{"compound": "MnZnS2", "system": "(110) surface slab, about 7 Å thick ({100} on the underlying cubic axes)", "method": "DFT (LDA)", "density of states within about 0.2 eV of the Fermi level [states/eV per atom]": 0.405, "spin polarisation near the Fermi level [%]": -5.35, "largest spin moment on one atom [μB]": 3.805}
{"compound": "CaPtGa(010)", "space_group": "Pnma", "system": "8.8 Å film", "method": "DFT-r2SCAN", "work function [eV]": 3.56}
{"compound": "SnSi5", "space_group": "P31m", "system": "neutral silicon vacancy (site 5 of 5), 36-atom cell", "method": "PW91", "remark": "doubtful", "net spin moment of the cell [μB]": 0.250, "largest spin moment on one atom [μB]": 0.035}
{"compound": "PtSi4(101)", "space_group": "P4/nbm", "system": "3.6 Å film", "method": "DFT-PBE", "work function [eV]": 4.36}
{"compound": "Sn3Si15Ge16Sb2", "space_group": "Cm", "system": "close pair", "method": "DFT-PBE", "shortest distance between the two Sb atoms [Å]": 3.984}
{"compound": "arsenic triselenide", "space_group": "P21/c", "method": "r²SCAN+D3(BJ)", "remark": "doubtful: it includes the strain energy of another functional's geometry", "formation energy [eV per atom]": -0.11, "experiment": "formation enthalpy -86.11 kJ/mol (powder, 298.15 K, fluorine combustion calorimetry)"}
{"compound": "WSSe", "space_group": "R3m", "system": "sheet, 3 layers", "method": "PBE+D3(BJ)", "cleavage energy [J/m²]": 0.65}
{"compound": "GaAl5AsP5", "space_group": "Cm", "method": "PET-OMat-S (machine-learned potential)", "formation energy [eV per atom]": -0.26}